DFT results

* orthorhombic gallium monochloride (space group No. 63), under uniaxial strain of +1.6% in the [001] direction: HSE06+D3(BJ) (remark: doubtful: it relaxed to a cell whose proportions differ from the given one's by over 8%) average volume per atom 25.2 Å³/atom
* rhombohedral potassium hexafluoroiridate(V) (space group No. 166): GGA-PBEsol average volume per atom 15.5 Å³/atom
* tetragonal NiAuSn4 (space group No. 123): GGA-PBEsol average volume per atom 22.3 Å³/atom
* orthorhombic TaTiPd4Zn2 (space group No. 65): PET-OMat-S (machine-learned potential) average volume per atom 15.2 Å³/atom
* monoclinic Sn5S2SeTe2 (space group No. 12): PET-OMat-S (machine-learned potential) average volume per atom 28.5 Å³/atom
* inverse Heusler Mn2RuSn (space group No. 216): PET-OMat-S (machine-learned potential) average volume per atom 15.4 Å³/atom
* Au5Sn (space group R32), at 20 GPa: r²SCAN average volume per atom 16.5 Å³/atom [experiment: Au5Sn (R32) at ambient pressure: volume = 17.88 Å³/atom (diffraction)]
* cubic Co3PtSi8 (space group No. 221): r²SCAN average volume per atom 13.3 Å³/atom
* tetragonal ScSeF (space group No. 129): GGA-PBEsol average volume per atom 14.8 Å³/atom
* rhombohedral alumina (space group No. 160), (10-10) in-plane biaxial strain of +2.4%: r²SCAN average volume per atom 9.3 Å³/atom [experiment: unstrained Al2O3 (R-3c): volume = 8.50 Å³/atom (diffraction)]
* cubic Mg3Ca (space group No. 221): DFT-LDA average volume per atom 25.2 Å³/atom
* SnGe3Se4 (space group P3m1): r²SCAN+rVV10 (remark: doubtful: it relaxed to a cell whose proportions differ from the given one's by over 8%) average volume per atom 27.5 Å³/atom
* rhombohedral NaSbSe2 (space group No. 166), (11-20) in-plane biaxial strain of +0.75%: Hartree-Fock average volume per atom 28.2 Å³/atom
* cubic LiAu2Si (space group No. 225): AM05 average volume per atom 14.7 Å³/atom
* Ba2Er2O5 (space group C2/m), +0.75% biaxial strain in the (010) plane: PET-OMat-S+D3(BJ) (machine-learned potential) average volume per atom 17.2 Å³/atom
* TiZr2S2Se4 (space group C2/m): rVV10 average volume per atom 23.9 Å³/atom
* BaSrIr4Ge4 (space group Cmmm): MACE-MPA-0 (machine-learned potential) average volume per atom 20.6 Å³/atom
* rhombohedral KSc2NbO6 (space group No. 146): MACE-MPA-0 (machine-learned potential) average volume per atom 13.3 Å³/atom
* Bi2TeO6 (space group Ccce): MACE-MPA-0 (machine-learned potential) average volume per atom 14.9 Å³/atom
* YHBrI (space group P63mc), -1% uniaxial strain along [0001]: DFT-LDA average volume per atom 22.4 Å³/atom
* tetragonal MgCdPt2In2 (space group No. 115): BEEF-vdW average volume per atom 22.7 Å³/atom
* Rb2LiYCl6 (space group Fm-3m): mBEEF average volume per atom 28.2 Å³/atom
* Hf2TiCoV4Ge4 (space group Amm2): SG4 average volume per atom 15.2 Å³/atom
* Ge4SeTe3 (space group P4/mmm): rSCAN average volume per atom 25.8 Å³/atom
* RhPtNiAl3 (space group P3m1): MACE-MPA-0 (machine-learned potential) average volume per atom 13.5 Å³/atom
* monoclinic Ag4HClBr2 (space group No. 10): r²SCAN+D4 average volume per atom 19.4 Å³/atom
* rhombohedral CdHg2Zn2O5 (space group No. 160): CHGNet 0.3.0 (machine-learned potential) average volume per atom 15.6 Å³/atom
* Ni5Sn (space group Cmmm): MACE-MPA-0 (machine-learned potential) average volume per atom 12.3 Å³/atom
* orthorhombic YSc4GaN6 (space group No. 47): HSE average volume per atom 11.6 Å³/atom
* rhombohedral AlNi (space group No. 166): GGA-PBEsol average volume per atom 12.2 Å³/atom [experiment: AlNi (Pm-3m): volume = 11.96 Å³/atom (diffraction)]
* hexagonal RhAl6Ge2 (space group No. 189): r²SCAN average volume per atom 16.4 Å³/atom
* monoclinic HfSn2PtS8 (space group No. 12): HSE average volume per atom 22.8 Å³/atom